Calculated properties

DFT-PBEsol run on CuAgCdSnS2Te2 [#5] finished: frequency of the lowest Γ-point optical mode (negative values denote imaginary frequencies) = 31.05 cm-1
r2SCANh run on Cd4Zn4S5Se3 [#156] finished: theoretical smallest direct gap = 1.667 eV
AM05 run on Ag3VTe4 [#215] finished: frequency of the lowest Γ-point optical mode (negative values denote imaginary frequencies) = 37.56 cm-1
DFT-PBEsol run on W2Nb3C5 [P-6m2], on the lattice of W2Mo3C5 finished: phonon-limited basal-plane resistivity at 300 K = 18.89 uOhm cm, phonon-induced electrical resistivity in the c direction at 300 K = 65.31 uOhm cm, e-ph coupling constant = 0.555, conduction-electron mean free path at 300 K = 4.419 nm
DFT-HSE06 run on ScTiZr6Cu4 [#107], +2.4% biaxial strain in (001), no Poisson relaxation finished: electronic density of states near the Fermi level (within about 0.4 eV) = 0.505 states/eV per atom, elastic strain energy = 15.47 meV atom⁻¹, average in-plane stress (tensile positive) = 5.163 GPa
TPSS run on PdNiCuIn [#119] finished: electronic density of states near the Fermi level (within about 0.2 eV) = 0.329 states/eV per atom, average v_F = 7.805 10⁵ m/s
DFT-PBEsol run on Co2Si2Ge [#164], keeping the Co2Ga2Ge lattice finished: phonon-limited basal-plane resistivity at 300 K = 34.39 uOhm cm, phonon-induced electrical resistivity in the c direction at 300 K = 79.74 uOhm cm, e-ph coupling constant = 0.351, conduction-electron mean free path at 300 K = 5.463 nm
DFT-r2SCAN run on MgScNi4 [F-43m] finished: resistivity ρ at 300 K = 12 uOhm cm
PET-OMat-S+D3(BJ) (machine-learned potential) run on β-gallium(II) selenide [#194] (remark: without LO-TO splitting) finished: highest phonon wavenumber at q = 0 (without LO–TO splitting) = 300 cm-1; vs experimental value: highest zone-centre phonon = 306.4 cm⁻¹ (hexagonal layered (beta), single crystal, Raman scattering)
DFT-PBEsol run on PtAg [P-6m2] finished: incompressibility = 198 GPa
DFT-PBEsol run on Li3Lu3ZnAg2 [P-6] finished: volume = 20 A^3/atom
DFT-r2SCAN run on orthorhombic indium vanadate, sheared by +2.25% between the [010] and [001] axes finished: frequency of the lowest Γ-point optical mode (negative values denote imaginary frequencies) = 107.4 cm-1
DFT-r2SCAN run on Pd3Si2 [#164] finished: mass density = 8.326 g/cm³, average nearest-neighbour interatomic distance = 2.482 Å, lattice constant a = 4.099 Å, c-axis lattice parameter = 5.146 Å, avg. 1NN shell distance (Pd site) = 2.738 Å
optPBE-vdW run on cubic CaSiO3 perovskite [Pm-3m], +4.5% biaxial strain in the (110) plane, other dimensions held (remark: without LO-TO splitting) finished: highest phonon wavenumber at q = 0 (without LO–TO splitting) = 622 cm-1
GFN1-xTB (tight binding) run on BeCu2Cl4 [#121] finished: effective mass of electrons = 0.39 m_e
HSEsol run on Fe3Se [Cmcm] finished: maximum atom-resolved spin moment = 3.139 μB
DD-r2SCANH run on 2H-molybdenum ditelluride, -2% (0001) biaxial strain finished: theoretical energy band gap = 1.1 eV; vs experimental value: unstrained MoTe2 (2H, P63/mmc): band gap = 1.0 eV (bulk, indirect)
vdW-DF2 run on Ti3Sn [Cmcm] finished: electronic density of states near the Fermi level (within about 0.2 eV) = 1.207 states/eV per atom
DFT-HSE06 run on MgPtP [P-6m2] finished: theoretical energy band gap = 0.0 eV
PET-OMat-S (machine-learned potential) run on HfIr2Ga [I4/mmm], -1.6% biaxial strain in the (001) plane finished: volume = 16 A^3/atom
DFT-PBEsol run on Ag3SO4F [#215] finished: elastic constant C44 = 3.15 GPa, ν_VRH = 0.477, polycrystalline longitudinal sound velocity = 3.642 km s⁻¹, polycrystalline shear wave velocity = 0.762 km s⁻¹, θ_D from elastic constants = 108.7 K
DFT-PBEsol run on manganese(II) sulfide (MnS) [#119] finished: maximum atom-resolved spin moment = 3.783 μB; vs experimental value: MnS (α, Fm-3m): ordered moment = 5 μB (for Mn, low temperature, neutron diffraction)
mBEEF run on Ba2H3Cl [#164] finished: volume = 21 A^3/atom
DFT-HSE06 run on Mg2ZnAsClI2 [#6] finished: theoretical energy band gap = 2.9 eV